{"compound": "Al2In2As3Sb", "space_group": "#160", "method": "PET-MAD-S 1.6 (machine-learned potential)", "lowest optical phonon at the zone centre (negative if imaginary) [cm⁻¹]": 34.45}
{"compound": "RhCaP", "space_group": "#194", "method": "mTASK", "density of states within about 0.2 eV of the Fermi level [states/eV per atom]": 0.564}
{"compound": "GaMnGe", "space_group": "#129", "system": "shear strain of +2.25% between the [110] and [001] directions", "method": "HSE12s", "net magnetic moment [μB/atom]": 1.39, "lab value": "unstrained GaMnGe (P4/nmm): saturation moment per atom = 0.5533 μB (4.2 K, saturation magnetization)"}
{"compound": "AlGaIn2As4", "space_group": "#82", "method": "DFT (PBEsol)", "lowest optical phonon at the zone centre (negative if imaginary) [cm⁻¹]": 58.82, "mean lattice thermal conductivity at 300 K [W/(m K)]": 14.50, "lattice thermal conductivity across the c axis at 300 K [W/(m K)]": 14.84, "lattice thermal conductivity along the c axis at 300 K [W/(m K)]": 13.81, "mean lattice thermal conductivity at 300 K with a single isotope of each element [W/(m K)]": 14.53}
{"compound": "SnGe4Pb", "space_group": "#156", "method": "DFT (PBEsol)", "bulk modulus [GPa]": 51}
{"compound": "SnCsCl3", "space_group": "#140", "method": "HSE06 hybrid DFT", "volume [Å³/atom]": 34.8, "lab value": "SnCsCl3 (Pm-3m): volume = 33.35 Å³/atom (diffraction)"}
{"compound": "beta-white P", "method": "PET-MAD-S 1.6+D3(BJ) (machine-learned potential)", "volume [Å³/atom]": 25.8, "lab value": "volume = 26.47 Å³/atom (158 K, diffraction)"}
{"compound": "Ga2In2STe3", "space_group": "#156", "system": "+3% equibiaxial strain in (0001)", "method": "rVV10", "volume [Å³/atom]": 33.2}
{"compound": "AgLiO2", "space_group": "#15", "method": "HSE06 hybrid DFT", "mean distance from the Li site to its 6 nearest neighbours [Å]": 2.288}
{"compound": "W2PbBaO8", "space_group": "#119", "method": "DFT (PBEsol)", "remark": "without LO-TO splitting", "highest zone-center phonon frequency [cm-1]": 948}
{"compound": "Zn5Se2Te3", "space_group": "#119", "method": "PBEsol+D3(BJ)", "hole mass (harmonic mean over directions) [m_e]": 0.206}
{"compound": "AlGa2In3As6", "space_group": "#21", "method": "r²SCAN+D3(BJ)-ATM", "volume [Å³/atom]": 25.2}
{"compound": "VTa2N3", "space_group": "#8", "method": "r²SCAN+SOC", "formation energy [eV/atom]": -1.31}
{"compound": "Pd7Ti", "space_group": "#225", "method": "r²SCAN+rVV10", "volume [Å³/atom]": 14.8}
{"compound": "cubic perovskite HgCsF3", "system": "-2.4% equibiaxial strain in (111)", "method": "DFT-LDA", "mean electron effective mass [m_e]": 0.32}
{"compound": "Hf3Nb3Au2", "space_group": "R32", "method": "PET-OMAD-S (machine-learned potential)", "shear modulus (Hill average) [GPa]": 68.45, "Young's modulus (Hill average) [GPa]": 178.4, "highest zone-centre vibration of the computed cell [cm⁻¹]": 238.8, "energy of mixing from Nb3Au and Hf3Au in the Pm-3n structure [meV/atom]": -23.70, "Poisson's ratio (Hill average)": 0.303, "longitudinal speed of sound in a polycrystal [km/s]": 4.228}
{"compound": "BiRuTa", "space_group": "#216", "method": "PBEsol+DMFT", "largest lasting moment of a d shell in the paramagnet [μB]": 0.000, "largest instantaneous moment of a d shell [μB]": 1.442}
{"compound": "CdLiSb", "space_group": "#186", "method": "r²SCAN0", "computed smallest direct gap [eV]": 1.577}
{"compound": "YNbO4", "space_group": "C2/m", "method": "DFT (PBEsol)", "remark": "doubtful", "hole mass (harmonic mean over directions) [m_e]": 8.272}
{"compound": "NiAs-type TiS", "method": "r2SCAN meta-GGA", "remark": "doubtful: the average over energy may be far from the value at the Fermi level itself, and can even change the other way", "density of states within about 0.2 eV of the Fermi level [states/eV per atom]": 0.618}
{"compound": "CaZrP2O8", "space_group": "C2/m", "method": "MACE-MPA-0 (machine-learned potential)", "volume [Å³/atom]": 13.8}
{"compound": "CoV", "space_group": "#221", "method": "BLYP", "density of states within about 0.2 eV of the Fermi level [states/eV per atom]": 1.038, "mean Fermi velocity [10⁵ m/s]": 2.602, "spin polarisation near the Fermi level [%]": 74.38, "largest spin moment on one atom [μB]": 1.223}
{"compound": "CuZnAs", "space_group": "P63mc", "system": "+2.4% biaxial strain in the (11-20) plane", "method": "DFT (PBEsol)", "remark": "without LO-TO splitting", "highest zone-center phonon frequency [cm-1]": 225}
{"compound": "CoPt3Al4", "space_group": "R3", "method": "DFT-LDA", "computed band gap [eV]": 0.00}
{"compound": "D022 Pd3Ta", "method": "HSE06 hybrid DFT", "density of states within about 0.2 eV of the Fermi level [states/eV per atom]": 0.269, "mean Fermi velocity [10⁵ m/s]": 6.895}
{"compound": "Al3B2As5", "space_group": "#160", "system": "-2.4% equibiaxial strain in (10-10)", "method": "MS0", "energy relative to the unstrained cell [meV/atom]": 15.28, "mean in-plane stress, positive in tension [GPa]": -5.414}
{"compound": "CaPbS2", "space_group": "#166", "method": "PET-OMat-S (machine-learned potential)", "volume [Å³/atom]": 25.4}
{"compound": "Bi2Sb2SSeTe4", "space_group": "#8", "method": "mTASK", "hole mass (harmonic mean over directions) [m_e]": 0.217}
{"compound": "Al5N4", "space_group": "R-3m", "method": "rVV10", "density of states within about 0.2 eV of the Fermi level [states/eV per atom]": 0.043}
{"compound": "PbGe2SeTe2", "space_group": "#156", "method": "r²SCAN+rVV10", "volume [Å³/atom]": 27.9}
{"compound": "Ag3Au", "space_group": "#139", "system": "-2% equibiaxial strain in (001)", "method": "EAM (force field)", "volume [Å³/atom]": 16.6}
{"compound": "Al2CTe", "space_group": "I-42d", "method": "DFT (PBEsol)", "formation energy [eV/atom]": -0.15}